Computed values

r2SCAN predicts that TiSn₃S₄Se₄ (C2/m) has a volume of 24.6 Å³/atom.

PBE+D3(BJ) predicts that an ultrathin sheet of beta-InSe (3 layers) has a computed band gap of 0.83 eV. As measured, bulk InSe (P63/mmc) has a band gap of 1.34 eV (12 K, photoluminescence).

LDA predicts that Hf₂Ta₃ (C2/m) has a volume of 18.5 Å³/atom.

PBEsol gives vanadium incorporated on the Cr sublattice in ordered Ba₀.₅Sr₀.₅CrO₃ (Fm-3m) (1 in 8) (remark: doubtful) a density of states within about 0.4 eV of the Fermi level of 0.459 states/eV per atom and a spin polarisation near the Fermi level of 15.20 %.

HSE06@PBE gives ordered CdS₀.₅Se₀.₅ (P3m1) a computed widest gap near the Fermi level of 1.532 eV and a computed gap between filled and empty levels of 1.532 eV.

PBE predicts that the (100) face of YRu₂Si₂ (I4/mmm) (8.3 Å film) has a density of states within about 0.2 eV of the Fermi level of 0.742 states/eV per atom.

PBE gives the (10-10) face of AgLiCl₂ (R-3m) (5.4 Å film) an electron affinity of 3.44 eV.

PBEsol predicts that the (111) face of fcc Pt (20.5 Å film) has a mean distance to the nearest neighbour of 2.763 Å, a distance between the film's outermost nuclei of 18.07 Å and a shortest distance between two atoms of 2.760 Å.

SCAN predicts that a neutral S vacancy (site 2 of 6) in Mg2CdZn3S6 (P3m1) (36-atom cell, from the pure elements) (remark: doubtful: it includes the strain energy of another functional's geometry) has a formation energy of 4.16 eV.

PBEsol predicts that the (101) face of RuNi (P4/mmm) (4.2 Å film) has a work function of 5.27 eV.

r2SCAN predicts that C incorporated on the B sublattice (CB) in LiRhB₂ (P-6m2) (1 in 12) has a substitution energy of 0.76 eV.

PBE0@PBE predicts that the (10-10) face of wurtzite AlP (P6₃mc) (6.7 Å film) has a computed smallest direct gap of 3.590 eV. In experiments on bulk AlP (zincblende, F-43m), the smallest direct gap is 3.62 eV (298 K).

PBE predicts that a sheet of BaSrF2I2 has an electron affinity of 2.32 eV.

PBE gives the (100) face of ordered Zr₀.₅Hf₀.₅O₂ (I-4m2) (8.0 Å film) a mean distance to the nearest neighbour of 2.004 Å and a shortest distance between two atoms of 1.931 Å.

PBE gives the (11-20) face of InGaO₃ (R3c) (7.9 Å film) an electron affinity of 5.54 eV.

LDA gives an ultrathin sheet of ordered SnS₁.₂₅Se₀.₇₅ (Pm) (1 layer) a computed band gap of 0.81 eV. Experiment gives bulk SnS1.25Se0.75 (alloy, P-3m1) an optical gap of 1.71 eV (300 K, piezoreflectance).